First-principles data

| formula | symmetry | case | method | remark | result | expt. |
|---|---|---|---|---|---|---|
| GeSbS$_3$ | R$\bar{3}$ | - | r²SCAN+rVV10 | - | E$_{form}$ -0.29 eV atom⁻¹ | - |
| silver beryllium aluminum telluride (Ag$_{11}$Be$_2$Al$_{11}$Te$_{24}$) | C2 | (20$\bar{1}$) surface | DFT-r2SCAN | - | surface energy γ 0.33 J m-2 | - |
| hexagonal Mg$_3$BN$_3$ | - | neutral boron vacancy, B-rich limit | DFT-r2SCAN | - | defect formation energy 5.91 eV | - |
| Mg-Hg-Al compound Mg$_{13}$Hg$_4$Al$_{12}$ | I$\bar{4}$3m | (411) surface | DFT-r2SCAN | - | surface energy γ 0.70 J m-2 | - |
| Zn3Ti2O7 | Cmc21 | (010) surface | DFT-r2SCAN | - | surface energy γ 1.05 J m-2 | - |
| Na6LiAl3Ge2O12 | P1 | - | DFT-r2SCAN | - | bulk modulus B 70 GPa | - |
| tantalum iridium germanide (TaIr$_4$Ge) | P2$_1$/m | - | DFT-r2SCAN | - | D$_{calc}$ 18.99 g/cc; atomisation energy per atom 7.24 eV atom⁻¹; electronic DOS g(E$_F$) 0.312 per eV per atom | - |
| radium magnesium molybdenum oxide (Ra$_2$MgMoO$_6$) | Fm$\bar{3}$m | - | DD-r²SCANH with spin-orbit coupling | - | excess of the smallest direct bandgap over the fundamental bandgap at the DD-r2SCANH level 0.14 eV | - |
| (110) ordered In$_{0.5}$Al$_{0.5}$Se surface | I4/mcm | - | r²SCAN+rVV10 | - | surface energy γ 0.31 J m-2 | - |
| rubidium scandium oxide (Rb$_4$Sc$_3$O$_6$) | P$\bar{3}$m1 | - | r²SCAN+rVV10 | - | computed band gap 0.00 eV | - |
| Ni-In-Ga compound Ni$_2$In$_2$Ga | P$\bar{3}$m1 | (0001) surface, NSP calculation | DFT-PBEsol | - | electron work function 4.10 eV | - |
| Na2MnPt3 | R-3m | - | DFT-r2SCAN | - | magnetic moment per atom 0.00 μ_B/atom | - |
| Pd-Pt-In compound PdPtIn$_2$ | P4/mmm | (110) surface | DFT-r2SCAN | - | surface energy γ 0.79 J m-2 | - |
| Cs2Ge2SiO7 | Pmn21 | - | r²SCAN+rVV10 | - | volume 17.0 Å3/atom | - |
| half-Heusler MnNiSb | F$\bar{4}$3m | - | DFT-r2SCAN | - | D$_{calc}$ 7.65 g/cc; E$_{hull}$ (compound itself excluded from the hull) -120 meV atom⁻¹; atomisation energy per atom 3.86 eV atom⁻¹; electronic DOS g(E$_F$) 0.29 per eV per atom | density 7530 kg/m³, or 7.53 g/cm³ (C1_b half-Heusler) |
| strontium tin selenide (SrSn$_2$Se$_5$) | Pbam | - | the study of doping limits (r²SCAN+rVV10, against HSE06's band edges) | - | p-type doping limit relative to the valence band maximum 0.58 eV | - |
| Sc-Pd-Al compound Sc$_6$Pd$_7$Al$_{17}$ | Fm$\bar{3}$m | - | DFT-r2SCAN | - | E$_{form}$ -0.76 eV atom⁻¹ | - |
| potassium iridium hydride (K$_3$Ir$_2$H$_9$) | R$\bar{3}$c | - | DFT-r2SCAN | - | E$_{form}$ -0.37 eV atom⁻¹ | - |
| potassium zinc sulfide (K$_2$ZnS$_2$) | Ibam | - | DFT-r2SCAN | - | volume 26.2 Å3/atom | - |
| aluminum niobium oxide (Al$_4$Nb$_3$O$_{14}$) | P$\bar{1}$ | - | DFT-r2SCAN | - | shear modulus μ 94 GPa; E 241 GPa | - |
| zirconium niobium nitride (Zr$_{13}$Nb$_3$N$_{16}$) | P$\bar{6}$m2 | - | DFT-r2SCAN | - | volume 12.0 Å3/atom | - |
| SrLaSbSe4 | Pnma | - | r²SCAN+rVV10 | - | computed band gap 1.43 eV | - |
| beryllium titanium nitride (Be$_5$TiN$_4$) | Pmmn | - | DFT-r2SCAN | - | magnetic moment per atom 0.00 μ_B/atom | - |
| potassium copper niobium sulfide (KCu$_2$NbS$_4$) | Ama2 | - | DFT-r2SCAN | - | volume 23.6 Å3/atom | - |
| ScZrCu$_2$GeSi | I4mm | - | DFT-r2SCAN | - | bulk modulus B 130 GPa | - |
| lithium scandium hafnium nitride (Li$_{32}$ScHf$_{15}$N$_{31}$) | Cm | - | DFT-r2SCAN | - | bulk modulus B 138 GPa | - |
| CsTi$_{28}$B$_{32}$O$_8$N$_8$ | P3m1 | - | r²SCAN+rVV10 | - | elongation of the equilibrium crystal habit 1; equilibrium morphology flatness 8.13; area fraction of the dominant facet family in the Wulff shape 79 %; area-weighted mean surface energy from the Wulff construction 0.75 J m-2; equilibrium crystal shape (ECS) sphericity Ψ 0.48 | - |
| MnHf(BO3)2 | R-3 | - | r²SCAN+U | - | bulk modulus B 149 GPa | - |
| Co-Ni-Al compound CoNiAl$_2$ | Fm$\bar{3}$m | - | DFT-r2SCAN | - | E$_{form}$ -0.61 eV atom⁻¹ | - |
| Co-Ni compound Co$_5$Ni$_3$ | Cmmm | (221) surface | RPBE | - | carbon adsorption energy calculated with the RPBE functional 2.23 eV | - |
| manganese platinum germanide (MnPtGe) | P$\bar{6}$2m | - | DFT-r2SCAN | the magnetic order is undecided | maximum local magnetic moment 3.97 μB; magnetization 0.00 T; absolute spin polarisation at the Fermi level 0.00 %; magnetic energy difference ΔE = E$_{other}$ − E$_{FM}$ (lowest-energy other order) -2 meV per magnetic atom | MnPtGe (P-62c): saturation moment per atom 1.1 μB (powder, 1.8 K, SQUID magnetometry) |
| L10 NiCu | P4/mmm | - | DFT-r2SCAN | - | E$_{form}$ 0.08 eV atom⁻¹ | - |